Relaxed structures from a DFT study of Au on As's site in As2Te3 (C2/m)

They can include metastable forms and reference structures, such as a clean host or a free molecule. Learned potentials proposed many of the starting structures, and made any amorphous part.

A periodic cell (As19AuTe30), relaxed in r2SCAN+rVV10 with forces of up to 0.13 eV/Å left:
50
Lattice="-0.8559 0 9.9521 7.3066 -10.0542 0.0239 7.3066 10.0542 0.0239" pbc="T T T"
Te 5.379 -6.025 0.319
Te 5.294 -2.018 0.287
Te 12.726 0.003 0.277
Te 5.297 2.02 0.287
Te 5.381 6.037 0.319
As 10.053 -3.977 1.363
As 10.159 0.001 1.447
As 10.051 3.983 1.364
As 2.837 -1.928 1.584
As 2.841 1.931 1.586
Te 7.68 0.001 2.803
Te 7.603 4.014 2.85
Te 7.609 -4.007 2.853
Te 4.167 0.001 3.059
Te 7.689 -8.2 3.205
Te 7.688 8.208 3.207
Te 3.795 -4.041 3.301
Te 11.119 -2.002 3.259
Te 11.115 2.009 3.258
Te 3.799 4.042 3.304
As 8.722 -2.015 4.305
As 8.718 2.02 4.3
As 8.714 -5.977 4.411
As 8.712 5.977 4.41
Au 1.647 0.002 4.748
As 5.042 -1.996 5.591
As 5.034 2.004 5.588
As 5.177 -6.013 5.68
As 5.176 6.02 5.679
As 12.589 0.007 5.77
Te 10.001 -3.968 6.511
Te 2.484 -1.974 6.469
Te 2.479 1.975 6.469
Te 10 3.972 6.51
Te 10.112 0.004 6.586
Te 6.115 0.004 7.031
Te 6.16 -3.921 7.072
Te 6.162 3.926 7.067
Te 6.231 -7.984 7.231
Te 6.229 7.997 7.226
As 10.851 -1.968 8.561
As 10.85 1.977 8.562
As 3.49 -4.063 8.67
As 3.451 0 8.659
As 3.495 4.066 8.676
Te 8.305 -1.977 9.587
Te 8.307 1.982 9.587
Te 8.294 -6.006 9.658
Te 0.966 0.002 9.698
Te 8.288 6.009 9.654

A periodic cell (As19AuTe30, charge +2), relaxed in r2SCAN+rVV10:
50
Lattice="-0.8559 0 9.9521 7.3066 -10.0542 0.0239 7.3066 10.0542 0.0239" pbc="T T T"
Te 5.34 -2.027 0.301
Te 12.587 0.004 0.287
Te 5.344 2.038 0.295
Te 5.371 -6.07 0.365
Te 5.373 6.078 0.364
As 10.114 0 1.265
As 2.796 -2.054 1.379
As 2.806 2.062 1.382
As 10.117 -3.995 1.525
As 10.115 3.998 1.525
Te 7.562 -4.087 2.885
Te 7.598 0.001 2.943
Te 7.558 4.094 2.882
Te 7.644 -8.211 3.113
Te 7.634 8.217 3.112
Te 4.884 0.01 3.222
Te 3.779 -4.026 3.305
Te 10.96 -2.002 3.343
Te 10.957 2.008 3.344
Te 3.785 4.036 3.303
As 8.674 -6.052 4.382
As 8.665 6.057 4.38
As 8.601 -2.191 4.476
As 8.596 2.19 4.468
Au 1.57 0 4.701
As 5.217 -1.901 5.568
As 5.216 1.902 5.567
As 5.122 -6.026 5.668
As 12.468 0.004 5.707
As 5.12 6.032 5.667
Te 2.637 -1.891 6.336
Te 2.637 1.897 6.334
Te 9.919 -4.034 6.574
Te 9.991 0.004 6.587
Te 9.921 4.038 6.573
Te 6.168 -4.058 7.145
Te 6.233 0 7.146
Te 6.166 4.07 7.146
Te 6.141 -8.028 7.167
Te 6.14 8.039 7.165
As 10.749 -2.012 8.513
As 10.748 2.018 8.511
As 3.549 0.001 8.606
As 3.61 -4.095 8.664
As 3.616 4.099 8.665
Te 8.241 -2.062 9.594
Te 1.036 0.006 9.61
Te 8.242 2.068 9.591
Te 8.332 -6.098 9.735
Te 8.326 6.103 9.731

A periodic cell (As19AuTe30, charge -2), relaxed in r2SCAN+rVV10:
50
Lattice="-0.8559 0 9.9521 7.3066 -10.0542 0.0239 7.3066 10.0542 0.0239" pbc="T T T"
Te 5.454 -6.02 0.404
Te 5.323 -2.018 0.422
Te 12.795 -0.019 0.417
Te 5.288 2.02 0.415
Te 5.429 6 0.393
As 2.686 2.199 1.342
As 10.23 -3.986 1.42
As 2.727 -2.229 1.359
As 10.248 3.982 1.405
As 10.274 0.003 1.494
Te 7.576 0.001 2.749
Te 7.436 3.905 2.739
Te 7.433 -3.919 2.766
Te 7.33 -7.95 2.907
Te 7.334 7.913 2.889
Te 3.571 -4.032 3.44
Te 11.014 -2.043 3.432
Te 11.019 2.036 3.445
Te 3.57 4.006 3.424
Te 3.996 -0.004 3.676
Au 1.329 -0.028 3.841
As 8.352 -5.946 4.248
As 8.344 5.915 4.241
As 8.527 -2.006 4.268
As 8.527 1.999 4.258
As 5.022 -1.804 5.451
As 5.028 1.841 5.481
As 12.702 -0.004 5.839
As 5.376 6.011 5.843
As 5.477 -6.025 5.885
Te 10.168 -4.032 6.628
Te 2.695 -2.017 6.633
Te 10.212 0.003 6.642
Te 2.677 1.998 6.631
Te 10.251 4.025 6.623
Te 6.188 0.007 7.036
Te 6.324 -3.997 7.329
Te 6.254 4.006 7.309
Te 6.328 8.038 7.336
Te 6.37 -8.088 7.374
As 3.728 -3.951 8.474
As 3.662 3.946 8.479
As 10.955 -2.02 8.629
As 3.52 -0.003 8.617
As 10.984 2.016 8.631
Te 8.343 -5.987 9.607
Te 8.412 -1.98 9.65
Te 1.008 -0.025 9.638
Te 8.432 1.985 9.637
Te 8.394 5.974 9.6

A periodic cell (As19AuTe30, charge -1, atomic moments summing to 0.7 μB), relaxed in r2SCAN+rVV10 with forces of up to 0.13 eV/Å left:
50
Lattice="-0.8559 0 9.9521 7.3066 -10.0542 0.0239 7.3066 10.0542 0.0239" pbc="T T T"
Te 5.372 -5.99 0.323
Te 5.298 -2.009 0.313
Te 12.763 0.004 0.33
Te 5.296 2.014 0.314
Te 5.372 5.995 0.324
As 10.096 -4.006 1.353
As 10.097 4.01 1.357
As 10.225 0.001 1.461
As 2.833 -1.951 1.56
As 2.835 1.952 1.563
Te 7.536 -3.959 2.796
Te 7.66 0.002 2.785
Te 7.533 3.962 2.796
Te 7.584 -8.147 3.086
Te 4.065 0.003 3.099
Te 7.587 8.156 3.085
Te 11.12 -2.01 3.298
Te 11.118 2.015 3.3
Te 3.695 -4.029 3.358
Te 3.699 4.034 3.355
As 8.536 -5.973 4.298
As 8.692 -2.011 4.268
As 8.69 2.013 4.267
As 8.531 5.979 4.296
Au 1.661 0.005 4.66
As 5.07 -2.001 5.626
As 5.062 2.009 5.62
As 5.246 -6.016 5.739
As 5.249 6.024 5.738
As 12.645 0.005 5.802
Te 10.076 -3.97 6.541
Te 2.54 -1.972 6.503
Te 2.535 1.975 6.502
Te 10.071 3.978 6.542
Te 10.159 0.003 6.596
Te 6.193 -3.915 7.132
Te 6.134 0.006 7.058
Te 6.192 3.919 7.128
Te 6.276 -8.007 7.287
Te 6.279 8.017 7.285
As 3.486 -4.003 8.611
As 10.891 -1.987 8.574
As 3.434 0 8.61
As 10.887 1.995 8.572
As 3.488 4.007 8.612
Te 8.306 -6.008 9.644
Te 8.351 -1.981 9.601
Te 8.35 1.988 9.601
Te 8.301 6.012 9.644
Te 0.969 0 9.689

A periodic cell (As19AuTe30, charge +1, atomic moments summing to 0.7 μB), relaxed in r2SCAN+rVV10:
50
Lattice="-0.8559 0 9.9521 7.3066 -10.0542 0.0239 7.3066 10.0542 0.0239" pbc="T T T"
Te 5.288 -2 0.338
Te 12.644 0.011 0.315
Te 5.318 2.009 0.312
Te 5.351 -6.031 0.369
Te 5.362 6.043 0.368
As 10.184 -0.005 1.283
As 2.716 -2.063 1.356
As 2.757 2.078 1.358
As 10.149 -4.017 1.516
As 10.132 4.012 1.521
Te 7.488 -4.029 2.83
Te 7.481 4.008 2.829
Te 7.604 0.001 2.913
Te 7.548 -8.186 3.02
Te 7.496 8.164 2.991
Te 3.617 -4.001 3.347
Te 4.889 0.012 3.296
Te 10.966 -2.015 3.366
Te 10.97 2.027 3.355
Te 3.652 4.008 3.35
As 8.473 -6.041 4.284
As 8.431 6.043 4.27
As 8.58 -2.178 4.44
As 8.601 2.18 4.455
Au 1.489 0.003 4.634
As 5.29 -1.882 5.618
As 5.297 1.898 5.645
As 5.218 -6.022 5.728
As 12.521 0.007 5.746
As 5.235 6.037 5.738
Te 2.708 -1.895 6.308
Te 2.741 1.938 6.369
Te 10.014 -4.053 6.58
Te 10.048 0.003 6.595
Te 9.999 4.068 6.578
Te 6.209 -8.032 7.213
Te 6.227 -4.06 7.236
Te 6.302 -0.007 7.218
Te 6.218 8.059 7.215
Te 6.247 4.082 7.253
As 10.79 -2.044 8.529
As 3.516 0 8.533
As 10.772 2.039 8.515
As 3.608 -4.057 8.649
As 3.616 4.041 8.609
Te 8.291 -2.065 9.606
Te 1.004 0.011 9.559
Te 8.282 2.054 9.597
Te 8.33 -6.075 9.681
Te 8.312 6.076 9.684

A periodic cell (As19AuTe30), relaxed in r2SCAN+rVV10 with forces of up to 0.12 eV/Å left:
50
Lattice="-0.8559 0 9.9521 7.3066 -10.0542 0.0239 7.3066 10.0542 0.0239" pbc="T T T"
Te 5.314 1.955 0.211
Te 5.324 6.001 0.328
Te 5.436 -6.116 0.439
Te 5.588 -2.152 0.532
Te 12.696 -0.003 0.474
As 10.03 -3.973 1.417
As 10.152 0.004 1.435
As 2.832 1.972 1.416
As 10.149 3.912 1.37
As 3.048 -2.13 1.514
Te 7.369 -0.015 2.599
Te 7.408 4.035 2.645
Te 7.491 -4.061 2.792
Te 7.583 8.025 2.754
Te 7.56 -8.053 2.956
Te 3.695 -4.085 3.443
Te 10.886 -1.949 3.358
Te 3.772 -0.005 3.369
Te 3.817 4.113 3.357
Te 10.81 2.026 3.498
As 8.289 1.987 4.143
As 8.371 -2 4.165
As 1.304 -0.046 4.299
As 8.505 6.036 4.272
As 8.742 -6.175 4.495
As 4.911 2.23 5.353
As 5.196 -2.095 5.64
As 5.235 6.14 5.745
As 5.475 -6.031 5.848
As 12.75 0.007 5.871
Te 2.512 2.124 6.401
Te 10.044 -3.896 6.614
Te 10.247 0.035 6.597
Te 10.292 4.054 6.635
Te 2.761 -1.978 6.699
Te 6.131 4.004 7.026
Te 5.836 0.022 7.111
Te 6.38 -3.95 7.248
Te 6.322 8.024 7.346
Te 6.409 -8.064 7.398
As 3.482 4.144 8.525
As 10.886 -1.965 8.621
Au 3.622 -0.119 8.559
As 10.956 1.982 8.586
As 3.746 -4.132 8.697
Te 8.402 2.05 9.517
Te 8.347 -1.916 9.596
Te 8.479 6.023 9.633
Te 8.291 -6.015 9.662
Te 1.173 -0.018 9.686

A periodic cell (As19AuTe30, atomic moments summing to 1.3 μB), relaxed in r2SCAN+rVV10:
50
Lattice="-0.8559 0 9.9521 7.3066 -10.0542 0.0239 7.3066 10.0542 0.0239" pbc="T T T"
Te 5.413 -2.044 0.349
Te 5.408 2.028 0.333
Te 5.398 -6.053 0.381
Te 5.401 6.047 0.379
Te 12.715 0.009 0.512
As 10.116 -3.92 1.406
As 10.167 0.01 1.434
As 10.127 3.934 1.404
As 2.886 -2.064 1.452
As 2.901 2.038 1.471
Te 7.359 0 2.558
Te 7.459 -4.035 2.726
Te 7.43 4.046 2.704
Te 7.593 -8.026 2.944
Te 7.574 8.017 2.912
Te 3.779 -4.108 3.381
Te 10.85 -1.971 3.437
Te 3.793 -0.014 3.361
Te 10.837 1.986 3.443
Te 3.814 4.102 3.406
As 8.317 -1.968 4.139
As 8.299 1.976 4.128
As 1.342 -0.008 4.345
As 8.653 6.089 4.397
As 8.702 -6.123 4.455
As 4.982 2.126 5.415
As 5.027 -2.121 5.476
As 5.388 -6.079 5.814
As 5.364 6.083 5.808
As 12.813 -0.004 5.926
Te 2.584 -2.093 6.502
Te 2.553 2.086 6.483
Te 10.173 -3.932 6.641
Te 10.301 0.002 6.594
Te 10.197 3.947 6.63
Te 5.773 0.003 7.03
Te 6.255 -3.943 7.12
Te 6.234 3.929 7.072
Te 6.403 -8.02 7.422
Te 6.402 8.018 7.421
Au 3.494 -0.012 8.491
As 3.614 -4.129 8.592
As 10.96 -1.96 8.626
As 10.95 1.97 8.612
As 3.606 4.142 8.595
Te 8.397 -1.977 9.577
Te 8.391 1.977 9.56
Te 8.384 5.999 9.63
Te 8.384 -6.002 9.659
Te 1.097 0.004 9.744

A periodic cell (As19AuTe30, charge +2), relaxed in r2SCAN+rVV10 with forces of up to 0.15 eV/Å left:
50
Lattice="-0.8559 0 9.9521 7.3066 -10.0542 0.0239 7.3066 10.0542 0.0239" pbc="T T T"
Te 5.397 -1.933 0.325
Te 5.414 -6.035 0.367
Te 5.432 1.98 0.382
Te 5.427 6.041 0.367
Te 12.768 0.003 0.456
As 10.168 -3.892 1.377
As 10.152 3.897 1.374
As 2.873 -2.043 1.465
As 10.238 0.002 1.454
As 2.89 2.066 1.478
Te 7.442 -3.982 2.721
Te 7.427 -0.011 2.667
Te 7.429 3.964 2.722
Te 7.552 -8.011 2.838
Te 7.55 8.006 2.862
Te 3.792 -4.053 3.399
Te 3.714 -0.003 3.389
Te 3.768 4.042 3.429
Te 10.918 -2.02 3.476
Te 10.911 2.015 3.473
As 8.398 -1.986 4.203
As 8.386 1.977 4.201
As 8.602 -6.076 4.349
As 1.237 0.003 4.287
As 8.643 6.089 4.364
As 4.982 -2.157 5.438
As 4.99 2.141 5.459
As 5.336 -6.072 5.77
As 5.348 6.068 5.777
As 12.766 -0.001 5.86
Te 2.541 -2.07 6.543
Te 10.278 -0.002 6.623
Te 2.563 2.023 6.594
Te 10.164 -3.99 6.671
Te 10.15 3.973 6.668
Te 6.232 -3.949 7.091
Te 5.755 -0.01 7.051
Te 6.24 3.945 7.1
Te 6.364 -8.016 7.351
Te 6.372 8.018 7.356
Au 3.487 0.004 8.44
As 3.589 -4.144 8.582
As 11.003 -1.966 8.594
As 11 1.965 8.596
As 3.607 4.138 8.596
Te 8.437 -1.966 9.615
Te 8.437 1.949 9.61
Te 8.394 -5.985 9.66
Te 1.093 0.003 9.721
Te 8.38 5.977 9.653

A periodic cell (As19AuTe30, charge -2), relaxed in r2SCAN+rVV10 with forces of up to 0.12 eV/Å left:
50
Lattice="-0.8559 0 9.9521 7.3066 -10.0542 0.0239 7.3066 10.0542 0.0239" pbc="T T T"
Te 5.341 -6.085 0.365
Te 5.426 -2.216 0.434
Te 5.426 2.22 0.436
Te 5.34 6.087 0.37
Te 12.625 0 0.456
As 2.84 -1.96 1.277
As 2.841 1.958 1.278
As 10.043 -0.001 1.405
As 10.01 -3.986 1.488
As 10.013 3.986 1.483
Te 7.353 0.001 2.61
Te 7.476 -4.121 2.811
Te 7.477 4.121 2.815
Te 7.552 -8.029 2.978
Te 7.556 8.029 2.979
Te 3.809 -0.001 3.289
Te 3.766 -4.077 3.389
Te 10.807 -1.968 3.382
Te 10.812 1.97 3.378
Te 3.766 4.081 3.39
As 8.303 -2.011 4.168
As 8.309 2.013 4.167
As 1.359 0 4.319
As 8.754 -6.262 4.6
As 8.754 6.256 4.598
As 4.964 -2.077 5.381
As 4.963 2.082 5.381
As 5.183 -6.041 5.698
As 5.177 6.039 5.697
As 12.693 -0.002 5.886
Te 2.577 -2.009 6.482
Te 2.578 2.007 6.482
Te 10.032 -3.945 6.612
Te 10.18 0 6.561
Te 10.038 3.947 6.611
Te 6.132 0.002 6.726
Te 6.163 -3.962 7.023
Te 6.162 3.963 7.022
Te 6.268 -8.007 7.34
Te 6.268 8.002 7.339
As 3.597 -4.151 8.616
As 10.827 -1.98 8.629
As 10.827 1.979 8.625
As 3.598 4.153 8.62
Au 4.851 0.002 8.992
Te 1.309 0 9.52
Te 8.338 -6.021 9.62
Te 8.273 -2.025 9.578
Te 8.274 2.026 9.577
Te 8.336 6.019 9.616

A periodic cell (As19AuTe30, charge -1, atomic moments summing to 0.6 μB), relaxed in r2SCAN+rVV10 with forces of up to 0.11 eV/Å left:
50
Lattice="-0.8559 0 9.9521 7.3066 -10.0542 0.0239 7.3066 10.0542 0.0239" pbc="T T T"
Te 5.348 -6.099 0.378
Te 5.497 -2.24 0.403
Te 5.49 2.225 0.378
Te 5.354 6.096 0.368
Te 12.652 -0.002 0.484
As 2.965 -2.057 1.437
As 10.076 0 1.403
As 2.952 2.045 1.397
As 10.036 -3.964 1.463
As 10.019 3.96 1.452
Te 7.336 -0.008 2.532
Te 7.444 4.077 2.742
Te 7.463 -4.088 2.754
Te 7.611 -8.033 2.932
Te 7.617 8.04 2.937
Te 3.862 -0.001 3.33
Te 3.803 -4.111 3.382
Te 10.799 -1.96 3.395
Te 10.789 1.972 3.403
Te 3.816 4.109 3.389
As 8.27 -1.99 4.12
As 8.257 1.985 4.116
As 1.404 0.007 4.322
As 8.761 -6.245 4.56
As 8.757 6.255 4.571
As 5.02 -2.106 5.459
As 5.004 2.122 5.45
As 5.267 6.081 5.749
As 5.299 -6.084 5.77
As 12.724 0.002 5.883
Te 2.566 -2.06 6.463
Te 2.563 2.059 6.461
Te 10.091 -3.924 6.616
Te 10.215 0.001 6.56
Te 10.12 3.932 6.618
Te 5.929 -0.002 6.971
Te 6.207 -3.969 7.088
Te 6.191 3.978 7.073
Te 6.344 -8.042 7.379
Te 6.333 8.032 7.357
As 3.585 -4.205 8.611
As 10.863 -1.959 8.627
As 10.871 1.955 8.633
As 3.581 4.194 8.601
Au 4.105 -0.02 8.872
Te 8.311 -1.998 9.561
Te 1.46 -0.007 9.59
Te 8.313 2.005 9.552
Te 8.36 6.018 9.65
Te 8.358 -6.017 9.652

A periodic cell (As19AuTe30, charge +1, atomic moments summing to 0.7 μB), relaxed in r2SCAN+rVV10:
50
Lattice="-0.8559 0 9.9521 7.3066 -10.0542 0.0239 7.3066 10.0542 0.0239" pbc="T T T"
Te 5.303 -1.901 0.221
Te 5.346 -6.018 0.358
Te 5.435 6.106 0.432
Te 12.739 -0.013 0.497
Te 5.565 2.151 0.541
As 10.169 -3.899 1.399
As 2.834 -1.979 1.428
As 10.042 3.88 1.378
As 10.205 -0.019 1.459
As 2.988 2.155 1.508
Te 7.401 -4.015 2.645
Te 7.364 -0.048 2.574
Te 7.374 3.947 2.677
Te 7.545 -8.01 2.761
Te 7.538 8.055 2.931
Te 3.813 -4.086 3.384
Te 3.746 0.007 3.381
Te 10.835 1.971 3.424
Te 3.662 4.09 3.447
Te 10.824 -2.022 3.521
As 8.293 1.945 4.129
As 8.287 -1.997 4.161
As 8.468 -6.031 4.277
As 1.272 0.054 4.287
As 8.7 6.181 4.45
As 4.916 -2.214 5.312
As 5.129 2.104 5.589
As 5.314 -6.123 5.779
As 5.5 6.049 5.847
As 12.867 -0.006 5.912
Te 2.469 -2.144 6.383
Te 10.303 -4.029 6.646
Te 10.352 -0.018 6.593
Te 10.12 3.9 6.648
Te 2.691 1.998 6.677
Te 6.17 -3.964 7.023
Te 5.774 -0.009 7.082
Te 6.354 3.938 7.209
Te 6.391 -8.009 7.409
Te 6.458 8.03 7.445
As 3.517 -4.178 8.544
Au 3.506 0.046 8.46
As 10.987 -1.976 8.591
As 10.977 1.952 8.617
As 3.723 4.153 8.672
Te 8.439 -2.003 9.544
Te 8.469 -5.985 9.647
Te 8.417 1.898 9.578
Te 1.121 0.02 9.712
Te 8.322 5.983 9.657

A periodic cell (As19AuTe30, charge +2), relaxed in r2SCAN+rVV10:
50
Lattice="-0.8559 0 9.9521 7.3066 -10.0542 0.0239 7.3066 10.0542 0.0239" pbc="T T T"
Te 5.32 1.855 0.205
Te 5.443 -6.125 0.448
Te 5.319 6.033 0.382
Te 12.762 0.022 0.506
Te 5.667 -2.188 0.665
As 10.042 -3.801 1.312
As 2.883 1.916 1.433
As 10.187 3.91 1.411
As 2.961 -2.191 1.527
As 10.228 0.048 1.486
Te 7.173 -3.754 2.504
Te 7.377 0.155 2.597
Te 7.389 3.998 2.654
Te 7.532 8.001 2.669
Te 7.558 -8.066 2.939
Te 3.711 -0.047 3.396
Te 3.899 4.031 3.428
Te 3.57 -4.09 3.46
Te 10.752 -1.99 3.483
Te 10.869 2.037 3.536
As 8.209 -1.867 4.097
As 8.33 2.044 4.215
As 1.231 -0.112 4.254
As 8.373 6.021 4.252
As 8.76 -6.265 4.492
As 4.95 2.274 5.246
As 5.202 -2.143 5.644
As 5.514 -6.096 5.838
As 5.285 6.128 5.778
As 12.874 -0.006 5.901
Te 2.472 2.159 6.342
Te 10.352 0.001 6.595
Te 10.095 -3.913 6.682
Te 2.752 -2.003 6.689
Te 10.299 4.032 6.671
Te 6.167 3.979 6.998
Te 5.826 -0.047 7.116
Te 6.37 -4.019 7.239
Te 6.468 -8.05 7.439
Te 6.399 8.008 7.393
Au 3.511 -0.025 8.415
As 3.488 4.192 8.54
As 3.7 -4.23 8.643
As 11.018 -1.928 8.608
As 10.992 1.938 8.603
Te 8.443 -1.861 9.569
Te 8.444 1.967 9.571
Te 8.462 5.952 9.636
Te 8.327 -5.986 9.665
Te 1.151 -0.02 9.698

A periodic cell (As19AuTe30, charge +1, atomic moments summing to 0.7 μB), relaxed in r2SCAN+rVV10:
50
Lattice="-0.8559 0 9.9521 7.3066 -10.0542 0.0239 7.3066 10.0542 0.0239" pbc="T T T"
Te 5.307 1.901 0.214
Te 5.441 -6.105 0.436
Te 5.339 6.028 0.36
Te 5.571 -2.155 0.547
Te 12.742 0.018 0.498
As 10.04 -3.884 1.376
As 2.841 1.986 1.429
As 10.171 3.902 1.4
As 2.99 -2.157 1.5
As 10.209 0.031 1.462
Te 7.367 0.05 2.579
Te 7.384 -3.957 2.676
Te 7.399 4.015 2.65
Te 7.551 8.016 2.756
Te 7.544 -8.055 2.921
Te 3.653 -4.086 3.44
Te 10.814 -1.972 3.424
Te 3.747 -0.015 3.379
Te 3.803 4.082 3.407
Te 10.824 2.02 3.523
As 8.279 -1.946 4.133
As 8.288 1.999 4.161
As 1.274 -0.053 4.292
As 8.461 6.03 4.271
As 8.69 -6.188 4.454
As 4.912 2.22 5.301
As 5.143 -2.106 5.598
As 5.311 6.12 5.779
As 5.501 -6.057 5.856
As 12.865 0.005 5.914
Te 2.471 2.162 6.371
Te 10.117 -3.902 6.645
Te 10.348 0.017 6.586
Te 10.306 4.025 6.648
Te 2.71 -2.003 6.673
Te 6.161 3.96 7.018
Te 5.788 0.018 7.09
Te 6.353 -3.948 7.218
Te 6.465 -8.036 7.438
Te 6.394 8.006 7.398
Au 3.498 -0.041 8.452
As 3.515 4.179 8.547
As 10.974 -1.944 8.61
As 10.983 1.973 8.587
As 3.726 -4.154 8.676
Te 8.429 1.996 9.543
Te 8.416 -1.897 9.589
Te 8.466 5.979 9.646
Te 8.322 -5.985 9.662
Te 1.131 -0.012 9.715

A periodic cell (As19AuTe30, charge +2), relaxed in HSE06:
50
Lattice="-0.8559 0 9.9521 7.3066 -10.0542 0.0239 7.3066 10.0542 0.0239" pbc="T T T"
Te 5.279 -1.845 0.157
Te 5.263 -6.051 0.383
Te 5.401 6.126 0.443
Te 12.702 -0.018 0.497
Te 5.678 2.229 0.707
As 10.029 3.784 1.304
As 10.182 -3.922 1.403
As 2.89 -1.866 1.399
As 10.197 -0.073 1.489
As 3.033 2.202 1.573
Te 7.162 3.733 2.52
Te 7.359 -0.19 2.559
Te 7.555 -8.002 2.656
Te 7.378 -4.025 2.659
Te 7.583 8.105 2.949
Te 3.712 0.047 3.381
Te 3.917 -4.041 3.459
Te 10.845 -2.044 3.521
Te 10.71 1.973 3.457
Te 3.557 4.089 3.471
As 8.174 1.818 4.066
As 8.361 -6.028 4.233
As 8.321 -2.059 4.178
As 1.254 0.133 4.236
As 8.784 6.309 4.479
As 4.992 -2.374 5.277
As 5.245 2.201 5.677
As 5.232 -6.184 5.761
As 12.86 -0.023 5.918
As 5.543 6.127 5.868
Te 2.529 -2.184 6.318
Te 10.349 -0.023 6.606
Te 10.336 -4.037 6.669
Te 2.811 2.021 6.682
Te 10.068 3.886 6.688
Te 6.156 -4.072 6.992
Te 5.848 0.124 7.142
Te 6.384 4.062 7.26
Te 6.344 -8.023 7.381
Te 6.484 8.061 7.458
Au 3.535 0.061 8.402
As 3.445 -4.236 8.527
As 10.994 -1.925 8.635
As 10.956 1.909 8.6
As 3.684 4.254 8.621
Te 8.472 -1.993 9.585
Te 8.424 1.846 9.593
Te 8.498 -5.967 9.654
Te 1.194 0.033 9.682
Te 8.329 5.985 9.674

A periodic cell (As19AuTe30, charge +1, net moment 1 μB), relaxed in HSE06:
50
Lattice="-0.8559 0 9.9521 7.3066 -10.0542 0.0239 7.3066 10.0542 0.0239" pbc="T T T"
Te 5.279 -1.875 0.167
Te 5.296 -6.038 0.379
Te 12.718 -0.025 0.503
Te 5.42 6.123 0.454
Te 5.586 2.21 0.588
As 9.988 3.809 1.338
As 10.181 -3.914 1.404
As 2.869 -1.899 1.399
As 10.216 -0.059 1.492
As 3.041 2.205 1.52
Te 7.361 -0.092 2.54
Te 7.387 -4.016 2.64
Te 7.355 3.916 2.619
Te 7.56 -8.003 2.709
Te 7.567 8.113 2.924
Te 3.817 -4.099 3.45
Te 3.743 0.028 3.369
Te 10.755 1.962 3.434
Te 3.606 4.103 3.442
Te 10.802 -2.023 3.527
As 8.274 -2.005 4.144
As 8.224 1.919 4.078
As 8.416 -6.012 4.227
As 1.285 0.106 4.253
As 8.699 6.27 4.47
As 4.899 -2.344 5.226
As 5.233 2.159 5.682
As 5.245 -6.177 5.772
As 12.877 -0.019 5.934
As 5.521 6.069 5.886
Te 2.49 -2.173 6.329
Te 10.373 -0.02 6.608
Te 10.335 -4.036 6.662
Te 2.795 2.012 6.678
Te 10.086 3.875 6.69
Te 6.134 -4.027 6.952
Te 5.811 0.054 7.121
Te 6.38 4.003 7.287
Te 6.369 -8.015 7.397
Te 6.48 8.036 7.454
Au 3.515 0.052 8.422
As 3.478 -4.235 8.562
As 10.981 -1.966 8.601
As 10.964 1.927 8.628
As 3.744 4.177 8.7
Te 8.469 -2.008 9.562
Te 8.415 1.859 9.592
Te 8.51 -5.979 9.659
Te 1.16 0.012 9.689
Te 8.327 5.977 9.683

A periodic cell (As19AuTe30), relaxed in HSE06:
50
Lattice="-0.8559 0 9.9521 7.3066 -10.0542 0.0239 7.3066 10.0542 0.0239" pbc="T T T"
Te 5.282 1.948 0.19
Te 5.302 6.006 0.318
Te 5.417 -6.115 0.428
Te 5.583 -2.186 0.533
Te 12.675 0.002 0.451
As 10.027 -3.958 1.422
As 10.17 0 1.442
As 2.842 1.968 1.41
As 10.168 3.918 1.374
As 3.076 -2.143 1.511
Te 7.388 -0.013 2.577
Te 7.429 4.04 2.639
Te 7.514 -4.055 2.777
Te 7.605 8.027 2.751
Te 7.579 -8.068 2.938
Te 3.672 -4.079 3.437
Te 10.863 -1.948 3.352
Te 3.773 -0.006 3.362
Te 3.792 4.112 3.384
Te 10.797 2.019 3.479
As 8.374 -1.988 4.141
As 8.293 1.987 4.112
As 8.498 6.028 4.245
As 1.326 -0.053 4.272
As 8.725 -6.181 4.472
As 4.913 2.237 5.361
As 5.197 -2.11 5.661
As 5.211 6.136 5.753
As 5.472 -6.04 5.872
As 12.763 0.014 5.896
Te 2.528 2.145 6.362
Te 10.048 -3.892 6.623
Te 10.277 0.038 6.606
Te 10.307 4.051 6.641
Te 2.79 -1.979 6.709
Te 6.105 4.013 7.027
Te 5.795 0.024 7.109
Te 6.369 -3.956 7.257
Te 6.301 8.015 7.345
Te 6.412 -8.055 7.4
As 3.47 4.152 8.544
As 10.879 -1.962 8.619
Au 3.588 -0.118 8.558
As 10.94 1.987 8.585
As 3.748 -4.128 8.723
Te 8.427 2.051 9.546
Te 8.364 -1.924 9.618
Te 8.305 -6.01 9.687
Te 1.172 -0.013 9.719
Te 8.509 6.027 9.658

A periodic cell (As19AuTe30, charge -1, net moment 1 μB), relaxed in HSE06:
50
Lattice="-0.8559 0 9.9521 7.3066 -10.0542 0.0239 7.3066 10.0542 0.0239" pbc="T T T"
Te 5.335 -6.108 0.369
Te 5.488 -2.259 0.403
Te 5.475 2.245 0.378
Te 5.338 6.104 0.362
Te 12.626 0 0.466
As 2.988 -2.064 1.427
As 10.096 -0.001 1.414
As 2.969 2.054 1.394
As 10.034 -3.956 1.472
As 10.019 3.952 1.463
Te 7.347 -0.01 2.527
Te 7.494 -4.078 2.741
Te 7.478 4.068 2.726
Te 7.64 -8.041 2.924
Te 7.643 8.045 2.926
Te 3.85 -0.003 3.326
Te 3.79 -4.105 3.385
Te 10.774 -1.961 3.397
Te 10.76 1.968 3.407
Te 3.8 4.108 3.388
As 8.27 -1.982 4.105
As 8.253 1.978 4.097
As 1.409 0.005 4.293
As 8.776 -6.249 4.539
As 8.776 6.262 4.551
As 5.022 -2.109 5.475
As 5.011 2.119 5.468
As 5.278 -6.079 5.775
As 5.245 6.077 5.754
As 12.729 0.003 5.886
Te 2.585 -2.082 6.434
Te 2.582 2.086 6.427
Te 10.102 -3.929 6.628
Te 10.238 0.002 6.566
Te 10.129 3.935 6.628
Te 5.882 -0.002 6.977
Te 6.194 -3.971 7.089
Te 6.179 3.981 7.076
Te 6.312 8.016 7.332
Te 6.323 -8.026 7.351
As 3.585 -4.208 8.647
As 10.853 -1.965 8.616
As 10.86 1.964 8.622
As 3.581 4.202 8.639
Au 4.059 -0.021 8.88
Te 8.337 -2.004 9.586
Te 1.446 -0.003 9.632
Te 8.338 2.006 9.578
Te 8.377 -6.015 9.676
Te 8.381 6.015 9.674
